Computed values

1. CaZn3Ge in P4mm: DFT (r2SCAN) bulk resistivity at room temperature 16.5 micro-ohm cm
2. CdPdNiIn in F-43m: HSEsol DOS within ~0.2 eV of EF 0.334 states/eV per atom, mean magnitude of the group velocity on the Fermi surface 10.73 10⁵ m/s
3. K2NaInI4 in P2/m, -0.75% uniaxial deformation along [010]: DFT (PBEsol) (remark: without LO-TO splitting) highest phonon wavenumber at q = 0 (without LO–TO splitting) 132 cm^-1
4. NbRhSn in F-43m, -0.75% uniaxial deformation along [111]: GLLB-SC calculated min. direct gap 1.354 eV
5. Pb2MgSnTe4 in R-3m: DFT (PBEsol) second-order elastic constant C13 35.93 GPa, second-order elastic constant C33 68.54 GPa, second-order elastic constant C44 36.30 GPa, Poisson's ratio (Voigt–Reuss–Hill average) 0.273, speed of sound (longitudinal, polycrystalline) 3.341 km s⁻¹, vt (polycrystal) 1.868 km s⁻¹
6. GeSi6C in P-42m: DFT (LDA) DOS within ~0.2 eV of EF 0.060 states/eV per atom
7. Fr2KSbH2F4 in I4/mmm: hybrid DFT (HSE06) calculated Eg 2.75 eV
8. SrHOI in P6_3mc, external pressure of 3 GPa: DFT (r2SCAN) (remark: without LO-TO splitting) highest phonon wavenumber at q = 0 (without LO–TO splitting) 3722 cm^-1
9. K2SrTa2O7 in I4/mmm, at 12 GPa: DSH calculated Eg 5.11 eV [experimental value: K2SrTa2O7 (I4/mmm) at ambient pressure: band gap = 3.8 eV (powder, diffuse reflectance)]
10. Ga4As2PSb in I-4: DFT (PBEsol) compression modulus 67 GPa
11. Sr2Mg3O5 in Immm: DFT (r2SCAN) lattice parameter along the a axis 3.381 Å, cell parameter along the b axis 4.110 Å, c lattice constant 18.57 Å, density ρ 4.223 g/cm3, average nearest-neighbor distance 2.138 Å, smallest first-neighbour distance of strontium 2.624 Å
12. Rb4HI3 in Pm-3m: DFT (PBEsol) average ε∞ 2.858, orientationally averaged refractive index in the long-wavelength limit 1.691, birefringence (ne − no) 0.000
13. BaAuZnIn in R3m: hybrid DFT (HSE06) DOS within ~0.2 eV of EF 0.679 states/eV per atom, mean magnitude of the group velocity on the Fermi surface 4.258 10⁵ m/s
14. LiAlSiO4 in I-4: DFT (PBEsol) (remark: doubtful) hole effective mass (harmonic mean over directions) 5.427 m_e
15. LaYO3 in P3m1, -0.75% biaxial strain in the (0001) plane: DFT (PBEsol) calculated min. direct gap 4.369 eV
16. CoPd3Si8 in Cmmm, constrained to the CoNi3Si8 lattice: hybrid DFT (HSE06) DOS within ~0.4 eV of EF 0.082 states/eV per atom